DFT results

| formula | symmetry | case | observed | method | result |
|---|---|---|---|---|---|
| PtTaSi | #62 | +0.75% biaxial strain in the (001) plane | PtTaSi (Pnma): a = 6.399, b = 3.815, c = 7.367 Å (powder XRD, on the paper's own axes) | DFT-r2SCAN | a-axis lattice constant 6.482 angstrom; lattice parameter b 3.830 angstrom; lattice constant c 7.344 angstrom; volumetric mass density 14.72 g cm⁻³; mean distance to the closest neighbouring atom 2.468 angstrom; minimum first-shell distance around Pt 2.379 angstrom |
| GaCo₅C₂ | #71 | - | - | DFT-PBEsol | a-axis lattice constant 2.820 angstrom; lattice parameter b 4.952 angstrom; lattice constant c 10.70 angstrom; volumetric mass density 8.635 g cm⁻³; mean distance to the closest neighbouring atom 2.008 angstrom; minimum first-shell distance around C 1.907 angstrom |
| CsLaSn2O6 | P4/mmm | - | - | DFT-r2SCAN | a-axis lattice constant 4.123 angstrom; lattice constant c 8.222 angstrom; volumetric mass density 7.190 g cm⁻³; mean distance to the closest neighbouring atom 2.217 angstrom; minimum first-shell distance around Sn 2.051 angstrom; longest Sn–X distance (X = first-shell neighbor) 2.085 angstrom |
| PdPtSi | #38 | -1.5% uniaxial strain along [100] | - | DFT-r2SCAN | a-axis lattice constant 3.506 angstrom; lattice parameter b 11.23 angstrom; lattice constant c 6.533 angstrom; volumetric mass density 12.76 g cm⁻³; mean distance to the closest neighbouring atom 2.452 angstrom; minimum first-shell distance around Pt 2.398 angstrom |